Calculated properties

- ZrTiTa$_{2}$Nb$_{4}$Ge$_{4}$ (space group Pmm2, No. 25): SOGGA (remark: doubtful: it includes the strain energy of another functional's geometry) E$_{f}$ -0.52 eV per atom
- W3VSe8 (space group P-6m2), -0.8% biaxial strain in the (10-10) plane: r2SCAN+D3(BJ) magnetization M 0.08 μB/atom
- Cd5Mg2Se2Te5 (space group R3m): SevenNet-l3i5+D3(BJ) (machine-learned potential) E$_{f}$ -0.55 eV per atom
- NiN$_{4}$H$_{6}$O$_{4}$ (space group C2/m, No. 12), at a pressure of 2 GPa: r2SCAN+rVV10 longest center-to-vertex distance in the Ni coordination polyhedron 1.887 angstrom, relative volume change -11.30 %
- LaAu2Cd2 (space group I4/mmm), on the lattice of LaAu2Zn2: DFT-r2SCAN bulk modulus B$_{0}$ 145 GPa
- MgZnS$_{2}$ (magnesium zinc sulfide) (space group P3m1, No. 156): DD-r2SCANH calculated direct gap E$_{g}$,dir 4.448 eV
- cadmium polonide (space group F$\bar{4}$3m, No. 216): DFT (LDA) bulk modulus B$_{0}$ 41 GPa
- 1T-hafnium(IV) selenide (space group P$\bar{3}$m1, No. 164), shear strain of +1.12% between the [11$\bar{2}$0] and [1$\bar{1}$00] directions: ωB97X calculated E$_{gap}$ 5.26 eV [measured: HfSe2 (P-3m1): band gap = 1.13 eV (n-type)]
- Fe$_{6}$Cu$_{3}$PdNi$_{2}$ intermetallic (space group P4/mmm, No. 123), -2.25% (001) biaxial strain: HISS mean density of states in a window of roughly ±0.4 eV centred on E$_{F}$ 0.357 states/eV per atom, spin polarization near the Fermi level -43.18 %, largest local magnetic moment (spin contribution) 3.276 μ_B
- Ag$_{2}$GeS$_{3}$ (space group Cmc2$_{1}$, No. 36), uniaxially strained by -1.2% along [010]: DFT-HSE06 calculated direct gap E$_{g}$,dir 1.914 eV, E(ε) − E(0) 0.528 meV per atom, longitudinal stress in uniaxial tension (+) or compression (−) -0.573 GPa [measured: unstrained Ag2GeS3 (Cmc21): smallest direct gap = 2.13 eV (powder, UV-vis diffuse reflectance)]
- LiZnCl$_{3}$ (lithium zinc chloride) (space group Cmc2$_{1}$, No. 36): rev-vdW-DF2 E$_{f}$ -1.56 eV per atom
- CrRhAs (space group P-62m), spins parallel: SOGGA11 calculated E$_{gap}$ 0.00 eV [measured: CrRhAs (P-62m): band gap = 0 eV (a metal, no gap)]
- cubic V$_{4}$GaS$_{8}$, -0.75% (001) biaxial strain: DFT-PBEsol mean density of states in a window of roughly ±0.4 eV centred on E$_{F}$ 0.635 states/eV per atom, E(ε) − E(0) 1.014 meV per atom, average in-plane normal stress (+ tensile, − compressive) -1.235 GPa
- Zn4SSe2Te (space group Pmm2), at 2 GPa: Stillinger-Weber (force field) volume per atom 23.0 Å³ per atom
- Pd$_{8}$AgAu intermetallic (space group P2/m, No. 10): EAM (force field) Voigt–Reuss–Hill shear modulus 43.76 GPa, E$_{VRH}$ 121.4 GPa, Poisson's ratio (Hill) 0.387, longitudinal wave velocity of the polycrystalline aggregate 4.329 km s⁻¹, v$_{t}$ (polycrystal) 1.857 km s⁻¹, Θ$_{D}$ (elastic) 252.6 K
- MnAl$_{2}$B$_{2}$ (manganese aluminum boride) (space group P4/mbm, No. 127): DFT-r2SCAN C$_{13}$ 87.02 GPa, C$_{33}$ 262.0 GPa, C$_{44}$ 67.32 GPa, largest local magnetic moment (spin contribution) 2.217 μ_B, Poisson's ratio (Hill) 0.279, longitudinal wave velocity of the polycrystalline aggregate 8.234 km s⁻¹
- Mg$_{2}$AlBiO$_{6}$ (magnesium aluminum bismuth oxide) (space group R3, No. 146), +1.6% (0001) biaxial strain: DFT (LDA) calculated direct gap E$_{g}$,dir 1.694 eV
- MnCo$_{7}$ intermetallic (space group Fm$\bar{3}$m, No. 225), +1% (110) biaxial strain: WC mean density of states in a window of roughly ±0.2 eV centred on E$_{F}$ 1.468 states/eV per atom, spin polarization near the Fermi level -20.95 %, largest local magnetic moment (spin contribution) 2.034 μ_B
- SrCu$_{2}$SnSb$_{2}$ (strontium copper tin antimonide) (space group P$\bar{3}$m1, No. 164): DFT-HSE06 E$_{f}$ -0.36 eV per atom
- Li$_{3}$AgI$_{4}$ (lithium silver iodide) (space group Amm2, No. 38): DFT-HSE06 CBM effective mass 0.30 m_e
- Sc$_{6}$AsP$_{2}$Sb$_{3}$ (space group C2/m, No. 12), -0.5% (010) biaxial strain: r2SCAN+SOC mean density of states in a window of roughly ±0.4 eV centred on E$_{F}$ 0.196 states/eV per atom
- Mo$_{2}$S$_{2}$SeTe, sheet: HSE12s CBM effective mass 0.49 m_e
- HfPt$_{2}$Se$_{3}$Te$_{3}$ (space group P31m, No. 157): r2SCAN-L orientationally averaged effective hole mass (harmonic average) 0.838 m_e
- Mg$_{2}$Al intermetallic (space group Cmcm, No. 63): DFT-PBEsol Θ$_{D}$ (elastic) 338.8 K